{"compound": "BiAsSe", "space_group": "C2/m", "system": "under 0.5 GPa pressure", "method": "r²SCAN+D3(BJ)", "a [Å]": 5.726, "cell parameter along the b axis [Å]": 5.650, "unit-cell edge length c [Å]": 10.06, "ρ [g/cm^3]": 7.407, "mean nearest-neighbor separation [Å]": 2.675, "shortest As–neighbor distance in the first coordination shell [Å]": 2.452}
{"compound": "AlB2N3", "space_group": "P-4m2", "system": "at 3 GPa", "method": "HSE06 hybrid DFT", "a [Å]": 2.690, "unit-cell edge length c [Å]": 11.81, "ρ [g/cm^3]": 3.521, "mean nearest-neighbor separation [Å]": 1.652, "shortest N–neighbor distance in the first coordination shell [Å]": 1.600, "longest N bond length in the first coordination shell [Å]": 1.803}
{"compound": "B2 RuGa", "space_group": "Pm-3m", "method": "r2SCAN meta-GGA", "a [Å]": 3.001, "ρ [g/cm^3]": 10.50, "mean nearest-neighbor separation [Å]": 2.599, "average distance d_avg from Ga to the 8 nearest atoms [Å]": 2.599, "experiment": "a = 3.01 Å (diffraction)"}
{"compound": "MgZr₃", "space_group": "Fmmm", "method": "r2SCAN meta-GGA", "a [Å]": 6.274, "cell parameter along the b axis [Å]": 6.277, "unit-cell edge length c [Å]": 9.146, "ρ [g/cm^3]": 5.495, "mean nearest-neighbor separation [Å]": 3.137, "average distance d_avg from Zr to the 12 nearest atoms [Å]": 3.170}
{"compound": "HfNAt", "space_group": "Pmmn", "method": "r²SCAN+D3(BJ)", "a [Å]": 3.754, "cell parameter along the b axis [Å]": 4.100, "unit-cell edge length c [Å]": 9.695, "ρ [g/cm^3]": 8.957, "mean nearest-neighbor separation [Å]": 2.430, "average distance d_avg from At to the 2 nearest atoms [Å]": 3.031}
{"compound": "ScAuAg", "space_group": "I4mm", "method": "r2SCAN meta-GGA", "a [Å]": 3.539, "unit-cell edge length c [Å]": 8.813, "ρ [g/cm^3]": 10.53, "mean nearest-neighbor separation [Å]": 2.871, "shortest Au–neighbor distance in the first coordination shell [Å]": 2.861, "longest Au bond length in the first coordination shell [Å]": 3.020}
{"compound": "Hf₃S₂Se₃Te", "space_group": "P3m1", "system": "under biaxial strain of -2.4% in the (0001) plane", "method": "r²SCAN+D3(BJ)", "a [Å]": 3.650, "unit-cell edge length c [Å]": 18.86, "ρ [g/cm^3]": 7.360, "mean nearest-neighbor separation [Å]": 2.617, "shortest S–neighbor distance in the first coordination shell [Å]": 2.532, "longest S bond length in the first coordination shell [Å]": 2.536}
{"compound": "B19 WIr", "system": "under biaxial strain of -0.75% in the (010) plane", "method": "r2SCAN meta-GGA", "a [Å]": 4.424, "cell parameter along the b axis [Å]": 2.778, "unit-cell edge length c [Å]": 4.790, "ρ [g/cm^3]": 21.22, "mean nearest-neighbor separation [Å]": 2.708, "shortest Ir–neighbor distance in the first coordination shell [Å]": 2.708, "experiment": "WIr (Pmma): a = 4.452, b = 2.76, c = 4.811 Å (diffraction, on the paper's own axes)"}
{"compound": "cubic perovskite BaFeO₃", "system": "under biaxial strain of +1.2% in the (111) plane", "method": "r2SCAN meta-GGA", "a [Å]": 3.964, "ρ [g/cm^3]": 6.433, "mean nearest-neighbor separation [Å]": 2.143, "shortest Fe–neighbor distance in the first coordination shell [Å]": 1.982, "longest Fe bond length in the first coordination shell [Å]": 1.982, "ε⊥ (normal to the (111) plane) [%]": -0.559, "experiment": "unstrained BaFeO3 (cubic perovskite, Pm-3m): a = 3.97 Å (powder); unstrained BaFeO3 (perovskite type): density = 6.303 g/cm³ (X-ray cell volume)"}
{"compound": "layered perovskite K₂SrTa₂O₇", "system": "under 3 GPa pressure", "method": "r2SCAN meta-GGA", "a [Å]": 3.956, "unit-cell edge length c [Å]": 21.46, "ρ [g/cm^3]": 6.326, "mean nearest-neighbor separation [Å]": 2.120, "shortest K–neighbor distance in the first coordination shell [Å]": 2.631, "longest K bond length in the first coordination shell [Å]": 3.000, "experiment": "K2SrTa2O7 (Ruddlesden-Popper type, I4/mmm) at ambient pressure: a = 3.977, c = 21.706 Å"}
{"compound": "4H-ZnS", "system": "[0001] axis strained uniaxially by +1%", "method": "HSE06 hybrid DFT", "a [Å]": 3.836, "unit-cell edge length c [Å]": 12.69, "ρ [g/cm^3]": 4.001, "mean nearest-neighbor separation [Å]": 2.357, "shortest Zn–neighbor distance in the first coordination shell [Å]": 2.356, "longest Zn bond length in the first coordination shell [Å]": 2.369, "experiment": "unstrained ZnS (4H, P63mc): a = 3.81, c = 12.45 Å; unstrained ZnS (phase not stated): density = 4 g/cm³"}
{"compound": "NaLi2YAs2", "space_group": "P-3m1", "method": "r2SCAN meta-GGA", "a [Å]": 4.292, "unit-cell edge length c [Å]": 7.176, "ρ [g/cm^3]": 3.998, "mean nearest-neighbor separation [Å]": 2.662}
{"compound": "MgB2GeN4", "space_group": "I-42m", "system": "at 8 GPa", "method": "r2SCAN meta-GGA", "a [Å]": 3.969, "unit-cell edge length c [Å]": 8.342, "ρ [g/cm^3]": 4.413, "mean nearest-neighbor separation [Å]": 1.695, "shortest B–neighbor distance in the first coordination shell [Å]": 1.633, "longest B bond length in the first coordination shell [Å]": 1.633}
{"compound": "ordered SnSSe₀.₅Te₀.₅", "space_group": "P1", "method": "r²SCAN+D3(BJ)", "a [Å]": 3.829, "cell parameter along the b axis [Å]": 7.327, "unit-cell edge length c [Å]": 7.305, "ρ [g/cm^3]": 5.349, "mean nearest-neighbor separation [Å]": 2.671, "average distance d_avg from Sn to the 6 nearest atoms [Å]": 2.704}
{"compound": "CsBiN", "space_group": "C2/m", "system": "under biaxial strain of +1% in the (010) plane", "method": "r2SCAN meta-GGA", "a [Å]": 9.562, "cell parameter along the b axis [Å]": 5.447, "unit-cell edge length c [Å]": 9.245, "ρ [g/cm^3]": 5.131, "mean nearest-neighbor separation [Å]": 2.544, "shortest Cs–neighbor distance in the first coordination shell [Å]": 3.334}
{"compound": "CsLiGeF₆", "space_group": "P312", "system": "under biaxial strain of +3% in the (0001) plane", "method": "HSE06 hybrid DFT", "a [Å]": 5.387, "unit-cell edge length c [Å]": 6.390, "ρ [g/cm^3]": 3.376, "mean nearest-neighbor separation [Å]": 1.978, "shortest F–neighbor distance in the first coordination shell [Å]": 1.809, "longest F bond length in the first coordination shell [Å]": 1.809}